First-principles data

AgInTe2 [I-42d], Au substituting for In, 1 in 8 by r2SCAN => substitution energy 1.84 eV
ScRhNiZn [F-43m], neutral Sc-on-Zn antisite, 32-atom cell, from the pure elements by PET-MAD-S 1.6 (machine-learned potential) => formation energy -0.39 eV
In8Se7S [P3m1], neutral In vacancy (site 2 of 8), 48-atom cell by r2SCAN+D3(BJ) => calculated gap between filled and empty levels 0.000 eV
HgSnBi2(11-20) surface [R-3m, rhombohedral], 4.4 Å film by rev-vdW-DF2 => surface energy 0.32 J/m2
TeS2 (tellurium disulfide) [C2, monoclinic] by rVV10 => bulk modulus 23 GPa
CaAuAl [P-62m], (10-10) surface, 18.5 Å film by r2SCAN => surface energy 0.92 J/m2
Ti3V3C5N [P4/mmm, tetragonal], O_C center (site 3 of 3), 1 in 20 by r2SCAN+D3(BJ)-ATM (remark: doubtful: the cells may be in different spin or electronic states, so their differences needn't come from the stated change) => density of states within about 0.4 eV of the Fermi level 0.410 states/eV per atom, spin polarisation near the Fermi level 11.96 %, net spin moment of the cell 2.919 μB, largest spin moment on one atom 1.244 μB
chalcopyrite copper aluminum disulfide, Bi_S center, 1 in 16 by HSE06 => calculated widest gap near the Fermi level 0.871 eV, calculated gap between filled and empty levels 0.583 eV, net spin moment of the cell 1 μB, largest spin moment on one atom 0.241 μB [expt.: undoped CuAlS2 (I-42d): band gap 3.5 eV (optical absorption and thermoreflectance)]
A15 Mo3Ge, Na_Mo center, 1 in 24 by r2SCAN => density of states within about 0.4 eV of the Fermi level 0.486 states/eV per atom
CuGeO3 (copper germanate) [P2_1/c, monoclinic] by PBEsol => volume 10.2 Å³/atom [expt.: CuGeO3 (Pmma): volume 11.95 Å³/atom (diffraction)]
Pt4PdCu4 [I4/mmm, tetragonal], V_Cu (q = 0) center, 27-atom cell by HISS => density of states within about 0.4 eV of the Fermi level 0.424 states/eV per atom
SrLa2S2F4 [I4/mmm, tetragonal] by vdW-DF3-opt2 => calculated widest gap near the Fermi level 1.800 eV, calculated gap between filled and empty levels 1.800 eV